DFT results

Zr2N2S (P-3m1), (11-20) surface, 7.2 Å film by GGA-PBEsol => ionization potential 4.29 eV
CoPtO4 (#109), Co-site Al (AlCo), substitution level 1/4 by GGA-PBEsol => substitution energy -4.95 eV
(010) ZrMoN2 surface (#62), d_slab = 6.1 Å by HSE => theoretical band gap 0.00 eV
Fe13Sn2Ge (#123) by SCAN+rVV10 (remark: doubtful: it includes the strain energy of another functional's geometry) => energy of mixing from Fe13Ge3 and Fe13Sn3 in the Pm-3m structure 10.70 meV/atom
(010) AgZnGaS3 surface (#8), d_slab = 9.5 Å by HSE => mean distance to the nearest neighbour 2.302 Å, distance between the film's outermost nuclei 8.454 Å, shortest distance between two atoms 2.186 Å
Fe2Al (P-3m1), (0001) surface, 12.7 Å film by MACE-MPA-0 (machine-learned potential) => surface energy 2.58 J/m2
(11-20) CsNa5Bi2 surface (#156), d_slab = 8.2 Å by GGA-PBEsol => surface energy 0.32 J/m2
Ta4CuTe4Se4 (#119) by GGA-PBEsol => density of states within about 0.4 eV of the Fermi level 0.623 states/eV per atom
In2Ga4AlAs7 (#160), neutral Al on the Ga site (AlGa) (site 1 of 4), 56-site supercell by HSEsol => theoretical widest gap near the Fermi level 0.647 eV, theoretical gap between filled and empty levels 0.647 eV
Rh3Cu (R-3m), (11-20) surface, 6.7 Å film by r²SCAN+SOC => work function 4.55 eV
InAl4As3Sb2 (#8) by BLYP+D3 => theoretical band gap 1.06 eV
(001) Pt2GaSi surface (#11), d_slab = 12.5 Å by PET-MAD-S 1.6 (machine-learned potential) => surface energy 1.29 J/m2
(100) TaNb10 surface (#12), d_slab = 16.2 Å by r²SCAN => density of states within about 0.2 eV of the Fermi level 1.300 states/eV per atom
La2GaAl7 (#115), neutral Ga on the La site (GaLa), 30-site supercell by r²SCAN => density of states within about 0.4 eV of the Fermi level 0.411 states/eV per atom
CaMnSb2 (P4/nmm), (100) surface, 10.7 Å film by CHGNet 0.3.0 (machine-learned potential) (remark: not the ground state) => surface energy 0.50 J/m2
(10-10) Zr3Pt2AuAl3 surface (#189), d_slab = 11.8 Å by DFT-LDA => work function 3.46 eV
TiNb2Sn (#131), Nb-site Zr (ZrNb), substitution level 1/16 by DFT-LDA => density of states within about 0.4 eV of the Fermi level 1.260 states/eV per atom
tetradymite-type Sb2SeTe2, Sb-site Ge (GeSb), substitution level 1/14 by r²SCAN+D3(BJ) => theoretical widest gap near the Fermi level 0.270 eV, theoretical gap between filled and empty levels 0.000 eV [measured: undoped Sb2SeTe2 (R-3m): band gap 0.34 eV (296 K, optical transmission)]
TlFeBr3 (#62) by DFT-LDA => magnetic moment 0.80 μB/atom
WMo2Cr (P4/mmm), (110) surface, 4.3 Å film by r²SCAN => surface energy 3.02 J/m2
Au6In5Bi (#155) by r²SCAN => formation energy -0.24 eV/atom
zircon LuVO4, Lu-site W (W_Lu), substitution level 1/6 by r²SCAN (remark: doubtful) => largest spin moment on one atom 0.902 μB
K2BaThS4 (#10), Th-site Nb (NbTh), substitution level 1/4 by r²SCAN+rVV10 => substitution energy 4.48 eV
(010) MgCdHgS3 surface (#44), d_slab = 4.1 Å by r²SCAN => surface energy 0.38 J/m2